| formula | symmetry | system | observed | theory | calculated energy band gap [eV] |
|---|---|---|---|---|---|
| Cd$_{5}$S$_{3}$Te$_{3}$Zn | Cm, monoclinic | - | - | TPSSh | 1.41 |
| F$_{6}$PTl | R$\bar{3}$, rhombohedral | - | - | HSE | 7.23 |
| Na$_{2}$PbSe$_{4}$Si | I$\bar{4}$2m, tetragonal | using the Na$_{2}$BaSiSe$_{4}$ cell parameters | - | HSE | 2.36 |
| wolframite-type zinc molybdate | - | - | optical gap = 3.17 eV (at an unstated temperature, by optical absorption, on a powder of microcrystals) | TASK | 2.93 |
| Sc3BiN | Pm-3m | - | - | LDA | 0.00 |
| PbMgS2 | Pmmn | on the lattice of BaMgS2 | - | HSEsol | 2.00 |
| C$_{5}$H$_{3}$Cl$_{2}$N | Fmm2, orthorhombic | - | - | GW (G0W0@r2SCAN) | 6.40 |
| 1T-NbS2 | P-3m1 | - | NbS2 (phase not stated): band gap = 0 eV (a metal, no gap) | HSE06+D3(BJ) | 0.00 |
| InYZn | C2/m, monoclinic | - | - | GGA-PBEsol | 0.00 |
| BiGaTe | Pnma, orthorhombic | - | - | M06-2X | 3.06 |
| N$_{10}$Ta$_{3}$V$_{3}$ | Amm2, orthorhombic | - | - | r²SCAN | 0.71 |
| C$_{2}$F$_{6}$Se | P2$_{1}$/m, monoclinic | 4.5 GPa | - | r2SCAN+D3(BJ) | 3.29 |